{"formula": "ErSeI", "sg": "Pmmn", "case": "+0.5% biaxial strain in the (001) plane", "xc": "HSE06+D3(BJ)", "remark": "not the ground state; doubtful", "calculated band gap [eV]": 2.9}
{"formula": "IrTeBr", "sg": "C2/m", "xc": "rVV10", "calculated band gap [eV]": 0.5}
{"formula": "ordered Sr0.5Ca0.5Sn0.75Ge0.25N", "sg": "Pm", "xc": "r2SCAN meta-GGA", "calculated band gap [eV]": 0.0}
{"formula": "Bi2Au3KRb2", "sg": "R-3m", "case": "+3% [0001]/[11-20] shear strain", "xc": "HSE06 hybrid DFT", "calculated band gap [eV]": 1.5}
{"formula": "NaLiZnO2", "sg": "P3m1", "case": "-3.6% uniaxial strain along [0001], other dimensions held", "xc": "vdW-DF", "calculated band gap [eV]": 1.8}
{"formula": "RbKOsO2F4", "sg": "Cm", "case": "at 16 GPa", "xc": "TASK", "calculated band gap [eV]": 1.9}
{"formula": "AlCuCo", "sg": "Imma", "xc": "DFT (PBEsol)", "calculated band gap [eV]": 0.0}
{"formula": "wurtzite InAs", "sg": "P63mc", "case": "ε = +3% along [0001], all other strain components zero", "xc": "HSE06 hybrid DFT", "calculated band gap [eV]": 0.2, "experiment": "InAs (wurtzite, P63mc): band gap = 0.44 eV (nanostructure, 300 K, polarized photocurrent spectroscopy)"}
{"formula": "SiC2O4", "sg": "C2/c", "xc": "r²SCAN+rVV10", "calculated band gap [eV]": 1.7}
{"formula": "Ca5O4Se", "sg": "C2/m", "xc": "HSE06 hybrid DFT", "calculated band gap [eV]": 2.8}
{"formula": "GaAlPAs", "sg": "Pmm2", "case": "-3% biaxial strain in the (001) plane, other dimensions held", "xc": "evGW@r²SCAN", "calculated band gap [eV]": 1.8}
{"formula": "MnCu2GeS4", "sg": "I-42m", "xc": "HSE06 hybrid DFT", "calculated band gap [eV]": 1.7, "experiment": "MnCu2GeS4 (Pmn21): optical gap = 2.21 eV (from a fit that takes the gap as direct, at an unstated temperature, by diffuse reflectance, on a powder)"}
{"formula": "Ni3Pt2CoFe6", "sg": "P4mm", "xc": "vdW-DF2", "calculated band gap [eV]": 0.0}
{"formula": "ZrTe5", "sg": "Cmcm", "case": "+0.75% shear strain between [001] and [010]", "xc": "rev-vdW-DF2", "calculated band gap [eV]": 0.0, "experiment": "unstrained ZrTe5 (orthorhombic Cmcm): band gap = 0.01 eV (single crystal, 2 K, magneto-optical transmission)"}
{"formula": "AlIn2N2P", "sg": "P3m1", "xc": "sX-LDA", "calculated band gap [eV]": 0.0}
{"formula": "AgAuBr5", "sg": "C2/m", "case": "-1.6% equibiaxial strain in (100)", "xc": "HSE06+D3(BJ)", "calculated band gap [eV]": 0.0}
{"formula": "Mo5V4Al", "sg": "P4/mmm", "case": "fixed AlNb4Mo5 cell", "xc": "DFT (PBEsol)", "calculated band gap [eV]": 0.0}
{"formula": "pyrochlore Sn2La2O7", "case": "ε = -3% along [001], all other strain components zero", "xc": "PBE0", "calculated band gap [eV]": 5.3, "experiment": "unstrained Sn2La2O7 (pyrochlore, Fd-3m): band gap = 4.3 eV"}
{"formula": "Ag4CuBr5", "sg": "R3m", "xc": "r2SCAN meta-GGA", "calculated band gap [eV]": 0.7}
{"formula": "PdRu", "sg": "P-3m1", "xc": "BLYP", "calculated band gap [eV]": 0.0}
{"formula": "Zr2MgN", "sg": "C2/m", "xc": "r²SCAN+rVV10", "calculated band gap [eV]": 0.0}
{"formula": "ordered SnS1.5Te0.25Se0.25", "sg": "Pm", "case": "fixed W4S6TeSe cell", "xc": "rev-vdW-DF2", "calculated band gap [eV]": 0.0}
{"formula": "orpiment (As2S3)", "case": "ε = -3.6% along [001], all other strain components zero", "xc": "GW (G₀W₀@HSE06)", "calculated band gap [eV]": 2.8, "experiment": "unstrained As2S3 (monoclinic, P21/c): band gap = 2.5 eV"}
{"formula": "SnHfPb2O6", "sg": "Fm-3m", "xc": "QSGW", "calculated band gap [eV]": 4.5}